Simulation summary

When beta-InSe is calculated with DFT (LDA), the E_form is -0.49 eV atom⁻¹. In experiments on InSe (phase not stated), the formation enthalpy is -28 kcal/mol, or -0.607 eV/atom (298 K).
When LiCaP in P-62m (ε_biax = -1% in the (0001) plane) is calculated with AM05, the computed band-gap energy is 1.27 eV.
We ran DFT (r2SCAN) on ThAl2C in R-3m (remark: without LO-TO splitting) and found that its highest phonon wavenumber at q = 0 (without LO–TO splitting) is 1042 cm^-1.
When a freestanding sheet of MgCl2 is calculated with PBE+D3(BJ), the reciprocal of the direction-averaged inverse hole effective mass is 0.948 m_0 and the average in-plane Young's modulus of the sheet is 39.57 N/m.
We ran DFT (LDA) on Sn3SiO8 in Cmmm (at 10 GPa) and found that its reciprocal of the direction-averaged inverse hole effective mass is 1.472 m_0.
We ran DFT (PBE) on HfSiSe in P4/nmm and found that its V/N is 18.3 Å³ per atom. Measurements on HfSiSe (P4/nmm) find a volume of 18.27 Å³/atom (diffraction).
We ran MACE-MPA-0 (machine-learned potential) on Mg2PdIn in F-43m and found that its lowest zone-centre optic mode frequency (negative when imaginary) is 81.19 cm^-1.
We ran DFT (PBEsol) on NaBaCeBiO6 in F-43m and found that its computed smallest direct gap is 2.196 eV.